[MACE-MPA-0+D3(BJ) (machine-learned potential)] rhombohedral ordered Al₀.₅In₀.₅GaO₃ [R3]: bulk modulus K = 197 GPa
[DFT (PBE)] rhombohedral ordered LiTa₀.₅Nb₀.₅S₃ [R3], (0001) plane strained biaxially by -2% (remark: without LO-TO splitting): highest Γ-point phonon frequency = 446 cm^-1
[PET-OMat-S (machine-learned potential)] pyrophanite (manganese titanate), (0001) plane strained biaxially by -1.5%: volume = 11.1 A^3/atom [experiment: unstrained MnTiO3 (R-3): volume 10.89 Å³/atom (diffraction)]
[MACE-MPA-0 (machine-learned potential)] orthorhombic Li₂MnCl₄ [Fmmm], (001) plane strained biaxially by +3%: volume = 20.9 A^3/atom
[r2SCAN meta-GGA] hexagonal Cd₄Cr₂O₇ [P6₃/mmc]: largest local spin magnetic moment μ_spin = 3.060 μB
[DFT (PBEsol)] tetragonal silicon disulfide, using the GeS₂ cell parameters: lowest q = 0 optical phonon frequency ν_opt (minus sign if imaginary) = 103.5 cm^-1
[MACE-MPA-0+D3(BJ) (machine-learned potential)] ZnWO4 [F-43m]: bulk modulus K = 61 GPa [experiment: ZnWO4 (wolframite, P2/c): bulk modulus 145 GPa]
[r2SCAN meta-GGA] RuCoAl2 [Fm-3m]: lowest q = 0 optical phonon frequency ν_opt (minus sign if imaginary) = 235.5 cm^-1
[HSE06 hybrid DFT] rhombohedral ordered ZnS₀.₆Se₀.₄ [R3m]: calculated direct gap Eg,dir = 2.744 eV
[DFT (PBEsol)] Ge3C5 [P-43m]: effective mass of electrons = 0.34 m_e
[PBE+D3(BJ)] trigonal MoSSe [P3m1], (0001) plane strained biaxially by +3%: volume = 19.3 A^3/atom
[DFT (PBEsol)] orthorhombic CrFePtPd [Pmm2], shear strain of +3.38% between the [001] and [010] directions: total magnetic moment per atom = 0.00 Bohr magnetons per atom